Compound; Symmetry; Theory; Result; lab value
orthorhombic Pd2NiSi; Pnma; r²SCAN; heat of formation -0.46 eV atom⁻¹; -
trigonal LiCaRhCl6; P-31c; r²SCAN; "ρ 2.98 g/cm^3; signed distance to the hull of all other phases (positive above) 41 meV atom⁻¹; cohesive energy per atom 3.60 eV atom⁻¹"; -
monoclinic Na4FeO2F3; P21/m; r²SCAN+U; "ρ 3.44 g/cm^3; signed distance to the hull of all other phases (positive above) 43 meV atom⁻¹"; -
LiYS2; Cm; r²SCAN; heat of formation -2.09 eV atom⁻¹; -
cubic OsAl; Pm-3m; the RPA on formation and cohesion (on PBEsol's orbitals); "E_coh (RPA) 6.00 eV atom⁻¹; ΔEf^RPA -0.35 eV atom⁻¹"; formation enthalpy = -77 kJ/mol (powder, direct synthesis calorimetry)
triclinic Cs2NaRuO4; P-1; GGA-PBE; "ρ 4.52 g/cm^3; signed distance to the hull of all other phases (positive above) 19 meV atom⁻¹; cohesive energy per atom 3.99 eV atom⁻¹"; -
hexagonal BaV2F6; P63/mcm; HSE; calculated VBM–CBM gap 3.39 eV; -
monoclinic Ti2TaC2; C2/m; r²SCAN, from the elastic constants; "longitudinal elastic wave velocity of the polycrystalline aggregate 6.96 km/s; transverse elastic wave velocity vt of the polycrystalline material 4.09 km/s; Debye temperature (TD) derived from the elastic tensor 582 K"; -